| formula | space group | method | remark | result | lab value |
|---|---|---|---|---|---|
| PdMgTe | #216 | DFT (r2SCAN) | - | cell volume per atom 21.4 Å^3/atom | - |
| Cu$_4$S$_3$Br(120) surface | #31 | DFT (r2SCAN) | - | electron work function 5.90 eV | - |
| Ni$_3$Li$_2$F$_8$ | #12 | r2SCAN+U | - | cell volume per atom 11.1 Å^3/atom | - |
| CrCsF$_4$(20$\bar{2}$1) surface | #189 | r2SCAN+U | - | surface energy γ 0.47 J m-2 | - |
| Co$_3$Rb$_8$O$_8$ | #82 | DFT (r2SCAN) | the magnetic order is undecided | net spin moment 0.58 Bohr magnetons per atom | - |
| Fe$_5$Mn(100) surface | #123 | DFT (r2SCAN) | - | surface energy γ 2.21 J m-2 | - |
| CrBaN$_2$(010) surface | #64 | DFT (r2SCAN) | - | surface energy γ 0.50 J m-2 | - |
| TaGaSr$_2$O$_6$ | #87 | DFT (r2SCAN) | - | ρ$_{calc}$ 7.05 g/cm3; energy relative to competing phases -36 meV atom⁻¹; energy of cohesion 6.17 eV per atom | - |
| fcc FeH | - | DFT (r2SCAN) | - | volume expansion on H insertion, relative to the empty host 12.3 %; average hydrogen binding energy -0.02 eV; E$_{hull}$ of the fully H-depleted phase (that phase excluded from the hull) 102 meV atom⁻¹; absolute H-induced volumetric strain relative to the emptied crystal 12.25 % | - |
| Mn$_4$Zr$_2$P$_3$ | #38 | DFT (r2SCAN) | - | ρ$_{calc}$ 6.13 g/cm3; energy relative to competing phases 50 meV atom⁻¹; energy of cohesion 4.71 eV per atom; N(E$_F$) 0.24 per eV per atom | - |
| TeSe | #1 | diffusion Monte Carlo on cohesion (with LDA's fixed nodes, against r2SCAN+rVV10) | - | diffusion Monte Carlo correction to the cohesive energy -0.13 eV per atom | - |
| CdI2-type ZrTe$_2$ | - | rev-vdW-DF2 | - | ρ$_{calc}$ 6.43 g/cm3; energy relative to competing phases -52 meV atom⁻¹; N(E$_F$) 0.33 per eV per atom | density 6.38 g/cm³ |
| YZrFe4 | F-43m | DFT (r2SCAN) | - | formation energy per atom -0.08 eV per atom | - |
| Bi$_2$LaO$_4$Cl(001) surface | #123 | DFT (r2SCAN) | - | ionization energy 7.00 eV | - |
| MoTl$_2$Cl$_6$ | #139 | DFT (r2SCAN) | - | shear modulus μ 8 GPa; Young's modulus of elasticity 22 GPa | - |
| SnLiCl$_3$ | #161 | DFT (r2SCAN) | - | cell volume per atom 25.6 Å^3/atom | - |
| CdGeN$_2$(210) surface | #33 | r2SCAN+rVV10 | - | surface energy γ 1.79 J m-2 | - |
| rock-salt LiCl | Fm-3m | hybrid DFT (HSE06) | - | calculated direct band gap 7.78 eV | band gap 9.4 eV |
| MgSbF$_5$ | #14 | DFT (r2SCAN) | - | cell volume per atom 13.7 Å^3/atom | - |
| FeOCl | #59 | r2SCAN+U+rVV10 | - | shear modulus μ 28 GPa; Young's modulus of elasticity 70 GPa | - |
| Sn$_3$RbAs$_3$ | #62 | r2SCAN+rVV10 | - | ρ$_{calc}$ 5.28 g/cm3; energy relative to competing phases -46 meV atom⁻¹; energy of cohesion 3.25 eV per atom | - |
| CuLa$_2$KSe$_4$ | #63 | r2SCAN+rVV10 | - | net spin moment 0.00 Bohr magnetons per atom | - |
| Ga$_2$ZnAu$_2$(10$\bar{1}$1) surface | #194 | DFT (r2SCAN) | - | electron work function 4.39 eV | - |
| antifluorite Rb2Se | Fm-3m | DFT (r2SCAN) | - | cell volume per atom 43.5 Å^3/atom | volume 42.97 Å³/atom (diffraction) |
| Mg2MnWO6 | R3 | hybrid DFT (HSE06) | - | calculated direct band gap 3.43 eV; ρ$_{calc}$ 5.86 g/cm3; energy relative to competing phases 16 meV atom⁻¹ | - |
| D03 Mn$_3$Si | - | DFT (r2SCAN) | - | net spin moment 0.25 Bohr magnetons per atom | - |
| RhNi$_{15}$Fe$_4$(100) surface | #123 | DFT (r2SCAN) | - | surface energy γ 2.55 J m-2 | - |
| Cu9S5 | R-3m | DFT (r2SCAN) | - | formation energy per atom -0.17 eV per atom | - |
| ZnCd$_2$Se$_3$ | #44 | HSE06, with r2SCAN's spin-orbit correction | - | calculated bandgap of the PV cell absorber 1.57 eV | ZnCd2Se3 (alloy, P63mc): band gap 1.99 eV (295 K, photoluminescence) |
| AgAsF$_6$ | #225 | AFQMC on the volume (with the RPA's size correction) | - | equilibrium volume V$_0$ from auxiliary-field QMC 18.31 Å^3/atom; relative change in cell volume on going from DFT to auxiliary-field QMC 1.0 % | - |
| AgAl(SO4)2 | C2/m | hybrid DFT (HSE06) | - | calculated band gap E$_g$ 5.69 eV | - |
| PdNi$_2$P | #82 | the RPA on the bulk modulus (on r2SCAN's orbitals) | - | B$_0$ (RPA) 201 GPa | - |